crystal, symmetry, case, experimental value, method, remark, result
WMn2In, P4/mmm, -, -, rSCAN, doubtful, ΔEf 0.09 eV atom⁻¹
Ge4La3Rh4, Immm, "+3% biaxial strain in the (001) plane, other dimensions held", -, r2SCAN, -, density of states within about 0.4 eV of the Fermi energy 0.592 states/eV per atom; strain energy Es 27.46 meV per atom; average in-plane stress (tensile positive) 6.764 GPa
O8ScTa2V, P2, +3% biaxial strain in the (001) plane, -, PBEsol, -, density of states within about 0.4 eV of the Fermi energy 0.304 states/eV per atom; spin polarisation near the Fermi level 99.98 %; maximum spin magnetic moment on a single atom 1.768 Bohr magnetons; strain energy Es 19.18 meV per atom; average in-plane stress (tensile positive) 9.068 GPa
Mg4O5V, I4/m, spins parallel, -, PBE0-1/3, -, maximum spin magnetic moment on a single atom 2.646 Bohr magnetons
Bi2O6Pb, P-31m, on the lattice of CaBi2O6, -, r2SCAN, -, single-crystal elastic constant C33 109.6 GPa; single-crystal elastic constant C44 48.76 GPa; Voigt-Reuss-Hill Poisson ratio ν_VRH 0.351; longitudinal sound speed in the polycrystalline material 4.420 km s⁻¹; shear sound speed (polycrystalline) 2.117 km s⁻¹; Debye temperature ΘD from the average sound velocity 288.5 K
Hg2MgSSe2, P-3m1, -, -, PBEsol, -, density of states within about 0.2 eV of the Fermi energy 0.413 states/eV per atom; single-crystal elastic constant C11 97.79 GPa; single-crystal elastic constant C12 60.31 GPa; single-crystal elastic constant C13 55.44 GPa; single-crystal elastic constant C33 100.3 GPa; single-crystal elastic constant C44 -2.72 GPa
FeNbO6Pb2, Fm-3m, +2.4% uniaxial strain along [110], -, r2SCAN, not the ground state, V/N 12.9 A^3/atom
C30H16N9, P-1, at 2 GPa, -, r2SCAN, -, computed bandgap 0.00 eV
BFe, P-6m2, -, -, r2SCAN, -, density of states within about 0.2 eV of the Fermi energy 0.405 states/eV per atom; Fermi velocity averaged over the Fermi surface 3.925 10⁵ m/s
BaNiCu2, R3m, -1% biaxial strain in the (0001) plane, -, r2SCAN, -, density of states within about 0.2 eV of the Fermi energy 0.554 states/eV per atom; Fermi velocity averaged over the Fermi surface 4.953 10⁵ m/s; strain energy Es 2.709 meV per atom; average in-plane stress (tensile positive) -1.860 GPa
Ag2Se2Sr, C2/c, -, -, r²SCAN+SOC, -, hole effective mass (harmonic mean over directions) 0.580 mₑ
Ag2Ca3Sn, P4/mmm, -, -, rMS-RPBEl, -, ΔEf -0.41 eV atom⁻¹
Hg2Tl4SeS, P2/m, -, -, MACE-MPA-0 (machine-learned potential), doubtful: it relaxed to a cell whose proportions differ from the given one's by over 8%, G_VRH 3.92 GPa; Hill-averaged Young's modulus 10.19 GPa; Voigt-Reuss-Hill Poisson ratio ν_VRH 0.299; longitudinal sound speed in the polycrystalline material 1.329 km s⁻¹; shear sound speed (polycrystalline) 0.711 km s⁻¹; Debye temperature ΘD from the average sound velocity 71.88 K
In4IrSc5, P4/mmm, -1% biaxial strain in the (001) plane, -, SCAN+rVV10, -, computed bandgap 0.00 eV
Mg2S2Se3Zn3, Imm2, -1% biaxial strain in the (010) plane, -, PBEsol, -, electron effective mass 0.16 mₑ
CdPb4S5, Immm, -, -, PET-OMat-S (machine-learned potential), -, wavenumber of the lowest-lying optical phonon at the Brillouin zone centre (negative if imaginary) -55.75 cm^-1
Cu8ScSi8U3, I4mm, -, -, LDA, -, density of states within about 0.4 eV of the Fermi energy 1.172 states/eV per atom; spin polarisation near the Fermi level 64.12 %; maximum spin magnetic moment on a single atom 1.762 Bohr magnetons
cubic perovskite KO3Os, -, -, -, PBEsol, -, ΔEf -1.33 eV atom⁻¹
Sn3Si2, R-3m, -, -, PET-MAD-S 1.6 (machine-learned potential), -, V/N 28.8 A^3/atom
ZnV2O4, I41/amd, +3% biaxial strain in the (001) plane, -, PBEsol, -, strain along the (001) plane normal -3.733 %
H2ILa, R-3m, -, -, PBEsol+D3(BJ), -, V/N 19.1 A^3/atom
AgLa2LiO2S2, P-4m2, -, -, HSE12s, -, computed minimum direct band gap 3.450 eV; hole effective mass (harmonic mean over directions) 0.695 mₑ
Na2LaBiSe4, P2/m, -, -, HSE06, -, V/N 27.7 A^3/atom
GeZr5, P-62m, -, -, MACE-MPA-0 (machine-learned potential), without LO-TO splitting, highest optical phonon frequency at Γ 188 cm^-1
GaPPd5, P4/mmm, -, -, HSE06, -, K0 179 GPa
Sr3In4O9, R32, -, -, HSE06, -, computed minimum direct band gap 3.023 eV
C6GeSi3, Cm, -, -, HSE06, -, computed minimum direct band gap 1.913 eV; median energy of optical transitions 8.030 eV
CoCs2FSSe, Cm, "+2% uniaxial strain along [11-20], other dimensions held", -, r2SCAN, doubtful, electron effective mass 0.94 mₑ
As4Bi5Te, Immm, at 2 GPa, -, r2SCAN, -, V/N 27.5 A^3/atom
P2SiZr6, P-62m, -, -, PBEsol, -, density of states within about 0.2 eV of the Fermi energy 0.338 states/eV per atom; G_VRH 78.58 GPa; Hill-averaged Young's modulus 199.7 GPa; single-crystal elastic constant C11 248.0 GPa; single-crystal elastic constant C12 106.5 GPa; single-crystal elastic constant C13 92.98 GPa
Al5Sn2, C2/m, -, -, PET-OMAD-S (machine-learned potential), -, ΔEf 0.12 eV atom⁻¹
cubic BaFeO3, -, -1.2% uniaxial strain along [001], "unstrained BaFeO3 (R3m): volume = 13.08 Å³/atom (293 K, diffraction)", MACE-MPA-0 (machine-learned potential), -, V/N 13.0 A^3/atom